Calculated properties

Within DFT (PBEsol), β1-Cu₃Al (under 12 GPa) is found to have an average volume per atom of 11.2 Å³/atom.
Within PBE+U, Cu₂MnSnO₄ (#31) is found to have an average volume per atom of 13.6 Å³/atom.
Sr₂HfZrO₆ (#12) was studied in r2SCAN meta-GGA, where its average volume per atom equals 13.8 Å³/atom.
Within non-SCC DFTB (tight binding), 6H-silicon carbide (#186) (initialized in the P63mc phase) is found to have an average volume per atom of 10.5 Å³/atom. Experimentally, it has a volume of 10.36 Å³/atom (6-layer polytype, diffraction).
Within DFT (PBE), GaCdInO₄ (#160) is found to have an average volume per atom of 13.2 Å³/atom.
Sr₂HfTiO₆ (#123) (biaxial ε∥ = -0.5%, (100) plane) was studied in DFT (PBEsol), where its average volume per atom equals 12.7 Å³/atom.
Within DFT (PBEsol), ZrClF (P63/mmc) is found to have an average volume per atom of 22.2 Å³/atom.
TiTa (#164) was studied in DFT (PBEsol), where its average volume per atom equals 17.4 Å³/atom.
In₃GaN₄ (#6) (+2% strain applied along the [010] axis) was studied in r2SCAN meta-GGA, where its average volume per atom equals 14.6 Å³/atom.
Within DFT (PBE), Cu2ZnO4 (I41/amd) is found to have an average volume per atom of 11.7 Å³/atom.
dolomite CaMgC2O6 (R-3) (-3.6% biaxial strain in the (0001) plane) was studied in PET-OMAD-S (machine-learned potential), where its average volume per atom equals 10.3 Å³/atom. Experiment gives unstrained CaMgC2O6 (R-3) a volume of 10.67 Å³/atom (diffraction).
Ba₂ZrTiO₆ (#123) (biaxial ε∥ = +2%, (110) plane) was studied in rigid-ion Morse (force field), where its average volume per atom equals 14.1 Å³/atom.
Ga₅InAs₆ (#156) was studied in PET-MAD-S 1.6 (machine-learned potential), where its average volume per atom equals 23.8 Å³/atom.
La₂Ni₈AlGa (#187) was studied in MACE-MPA-0 (machine-learned potential), where its average volume per atom equals 15.0 Å³/atom.
RhAuSn₂ (#164) was studied in DFT (PBEsol), where its average volume per atom equals 20.6 Å³/atom.
Within DFT (PBEsol), HgInAl (F-43m) is found to have an average volume per atom of 23.7 Å³/atom.
Within EAM (force field), MoAl₂ (#141) (under 4 GPa) (remark: doubtful: it relaxed to a cell whose proportions differ from the given one's by over 8%) is found to have an average volume per atom of 16.3 Å³/atom.
GeBiSbTe₄ (#160) (biaxial ε∥ = -1.5%, (0001) plane) was studied in rev-vdW-DF2, where its average volume per atom equals 31.4 Å³/atom.
HfZrNbN₃ (#107) (biaxial ε∥ = -0.8%, (001) plane) was studied in DFT (PBEsol), where its average volume per atom equals 11.1 Å³/atom.
Within BKS (force field), low cristobalite (silicon dioxide) is found to have an average volume per atom of 13.2 Å³/atom. Experimentally, it has a volume of 14.27 Å³/atom (296 K, diffraction).
WMoCo3Ru3 (P-6m2) (at 10 GPa) was studied in PET-OMAD-S (machine-learned potential), where its average volume per atom equals 12.2 Å³/atom.
Within rev-vdW-DF2, Ge2InGaTe5 (P3m1) is found to have an average volume per atom of 28.3 Å³/atom.
Ga₃PAs₂ (#186) (biaxial ε∥ = +0.8%, (101̄0) plane) was studied in GFN1-xTB (tight binding), where its average volume per atom equals 23.7 Å³/atom.
HfTiSi₂ (#26) (+1.2% strain applied along the [100] axis) was studied in DFT (PBEsol), where its average volume per atom equals 15.8 Å³/atom.
Ga₃Sb₂N (#9) was studied in DFT (PBEsol), where its average volume per atom equals 21.2 Å³/atom.
CsCuI₃ (#194) was studied in MACE-MPA-0 (machine-learned potential), where its average volume per atom equals 39.8 Å³/atom.
Within AM05, Be₂SeSO₂ (#160) is found to have an average volume per atom of 11.9 Å³/atom.
Within EAM (force field), fcc titanium is found to have an average volume per atom of 17.9 Å³/atom. Measurements on Ti (P63/mmc) find a volume of 17.66 Å³/atom (diffraction).
AuAlSSe (#25) was studied in PET-OMat-S+D3(BJ) (machine-learned potential), where its average volume per atom equals 20.7 Å³/atom.
Within SevenNet-0 (machine-learned potential), GaAl2As3 (P3m1) (+1.5% biaxial strain in the (0001) plane) is found to have an average volume per atom of 24.1 Å³/atom.
RbTe2Se6 (R-3m) (at 3 GPa) was studied in r2SCAN meta-GGA, where its average volume per atom equals 31.8 Å³/atom.
Sr2ScTaO6 (P4/mmm) was studied in SevenNet-0 (machine-learned potential), where its average volume per atom equals 13.7 Å³/atom.